We ran PET-OMat-S+D3(BJ) (machine-learned potential) on SnBi2Sb2Te7 (space group P-3m1) and found that its shear modulus (Hill average) is 17.45 GPa, its Young's modulus (Hill average) is 44.93 GPa, its elastic constant C11 is 64.09 GPa, its elastic constant C12 is 21.01 GPa, its elastic constant C13 is 28.06 GPa and its elastic constant C33 is 40.24 GPa.

When LaO (space group Fm-3m) (fixed CeO cell) is calculated with MACE-MPA-0 (machine-learned potential), the shear modulus (Hill average) is 73.88 GPa, the Young's modulus (Hill average) is 201.3 GPa, the elastic constant C11 is 395.1 GPa, the elastic constant C12 is 168.2 GPa, the elastic constant C44 is 55.08 GPa and the Poisson's ratio (Hill average) is 0.362.

We ran PET-OMAD-S (machine-learned potential) on Ta$_{6}$CN$_{2}$ (space group P312) and found that its shear modulus (Hill average) is 134.0 GPa, its Young's modulus (Hill average) is 343.9 GPa, its elastic constant C11 is 426.9 GPa, its elastic constant C12 is 170.6 GPa, its elastic constant C13 is 189.1 GPa and its elastic constant C33 is 427.6 GPa.

We ran DFT (r2SCAN) on ordered SnSe$_{0.5}$Te$_{0.5}$ (space group P4/mmm) (pressurized to 1.5 GPa) and found that its shear modulus (Hill average) is 31.33 GPa, its Young's modulus (Hill average) is 78.75 GPa, its elastic constant C11 is 94.32 GPa, its elastic constant C12 is 59.07 GPa, its elastic constant C13 is 8.17 GPa and its elastic constant C33 is 146.2 GPa.

As measured, unstrained CdS (greenockite, P63mc) has a C11 of 86.5 GPa (single crystal, 298 K). As measured, unstrained CdS (hexagonal, P63mc) has a shear modulus of 15 GPa (293 K, polycrystal average from single-crystal data), a Young's modulus of 42 GPa (293 K, polycrystal average from single-crystal data), a C12 of 54.6 GPa (single crystal, 298 K) and a C13 of 45.67 GPa (single crystal, 298 K). We ran DFT (LDA) on CdS (space group P6$_{3}$mc) (fixed CdSe cell) and found that its shear modulus (Hill average) is 20.55 GPa, its Young's modulus (Hill average) is 51.80 GPa, its elastic constant C11 is 65.24 GPa, its elastic constant C12 is 24.43 GPa and its elastic constant C13 is 18.11 GPa.

When MnNi2Sb (space group P63/mmc) is calculated with SevenNet-0 (machine-learned potential), the shear modulus (Hill average) is 4.92 GPa, the Young's modulus (Hill average) is 14.55 GPa, the elastic constant C11 is 149.8 GPa, the elastic constant C12 is 147.6 GPa, the elastic constant C13 is 95.68 GPa and the elastic constant C33 is 125.6 GPa.

We ran PET-OMat-S (machine-learned potential) on RuCoNi$_{2}$Si$_{8}$ (space group P2/m) and found that its shear modulus (Hill average) is 39.87 GPa, its Young's modulus (Hill average) is 110.4 GPa, its Poisson's ratio (Hill average) is 0.385, its longitudinal speed of sound in a polycrystal is 6.478 km/s, its transverse speed of sound in a polycrystal is 2.803 km/s and its elastic Debye temperature is 394.1 K.

We ran PET-MAD-S 1.6 (machine-learned potential) on CdHgSSe (space group Pmm2) and found that its shear modulus (Hill average) is 13.83 GPa, its Young's modulus (Hill average) is 38.08 GPa, its Poisson's ratio (Hill average) is 0.376, its longitudinal speed of sound in a polycrystal is 3.302 km/s, its transverse speed of sound in a polycrystal is 1.470 km/s and its elastic Debye temperature is 163.6 K.

In experiments on unstrained BaZrO3 (Pm-3m), the shear modulus is 103 GPa, the Young's modulus is 243 GPa and the Poisson's ratio is 0.31. When BaZrO3 (space group Pm-3m) (on the lattice of BaMoO3) is calculated with CHGNet 0.3.0 (machine-learned potential), the shear modulus (Hill average) is 80.96 GPa, the Young's modulus (Hill average) is 216.6 GPa, the elastic constant C11 is 386.1 GPa, the elastic constant C12 is 141.0 GPa, the elastic constant C44 is 61.00 GPa and the Poisson's ratio (Hill average) is 0.338.

We ran SevenNet-l3i5 (machine-learned potential) on La$_{3}$TiAl$_{2}$O$_{9}$ (space group P4/mmm) and found that its shear modulus (Hill average) is 90.81 GPa, its Young's modulus (Hill average) is 235.7 GPa, its elastic constant C11 is 311.9 GPa, its elastic constant C12 is 149.8 GPa, its elastic constant C13 is 134.7 GPa and its elastic constant C33 is 288.0 GPa.

We ran PET-OMat-S (machine-learned potential) on TiZn$_{2}$ (space group Fd-3m) (starting from the Fd-3m phase) and found that its shear modulus (Hill average) is 64.13 GPa, its Young's modulus (Hill average) is 158.8 GPa, its energy relative to the P63/mmc structure is 0.98 meV/atom, its Poisson's ratio (Hill average) is 0.238, its longitudinal speed of sound in a polycrystal is 5.352 km/s and its transverse speed of sound in a polycrystal is 3.138 km/s.

When Sb (R-3m) is measured, the shear modulus is 19.6 GPa (A7), the Young's modulus is 79 GPa, the C11 is 101.3 GPa (single crystal, 295 K), the C12 is 34.5 GPa (single crystal, 295 K), the C13 is 29.2 GPa (single crystal, 295 K) and the C33 is 44.9 GPa (α-As type). When rhombohedral Sb (space group R-3m) is calculated with SevenNet-l3i5 (machine-learned potential), the shear modulus (Hill average) is 15.76 GPa, the Young's modulus (Hill average) is 41.57 GPa, the elastic constant C11 is 65.53 GPa, the elastic constant C12 is 27.80 GPa, the elastic constant C13 is 29.29 GPa and the elastic constant C33 is 45.97 GPa.

We ran PET-OMat-S (machine-learned potential) on CoAgCu (space group Imm2) and found that its shear modulus (Hill average) is 37.69 GPa, its Young's modulus (Hill average) is 102.7 GPa, its Poisson's ratio (Hill average) is 0.362, its longitudinal speed of sound in a polycrystal is 4.317 km/s, its transverse speed of sound in a polycrystal is 2.008 km/s and its elastic Debye temperature is 281.8 K.

We ran GFN1-xTB (tight binding) on PbSi$_{2}$N$_{4}$ (space group I-42d) and found that its shear modulus (Hill average) is 64.63 GPa, its Young's modulus (Hill average) is 167.2 GPa, its elastic constant C11 is 201.0 GPa, its elastic constant C12 is 101.0 GPa and its elastic constant C13 is 104.2 GPa.

When CsGeBrI$_{2}$ (space group P4/mmm) (fixed CsGeClI$_{2}$ cell) is calculated with DFT (PBEsol), the shear modulus (Hill average) is 15.18 GPa, the Young's modulus (Hill average) is 38.59 GPa, the elastic constant C11 is 55.88 GPa, the elastic constant C12 is 5.35 GPa, the elastic constant C13 is 13.20 GPa and the elastic constant C33 is 85.44 GPa.

When Ag2PdSn (space group Pm) is calculated with SevenNet-0 (machine-learned potential), the shear modulus (Hill average) is 14.09 GPa, the Young's modulus (Hill average) is 39.87 GPa, the Poisson's ratio (Hill average) is 0.415, the longitudinal speed of sound in a polycrystal is 3.119 km/s, the transverse speed of sound in a polycrystal is 1.191 km/s and the elastic Debye temperature is 152.3 K.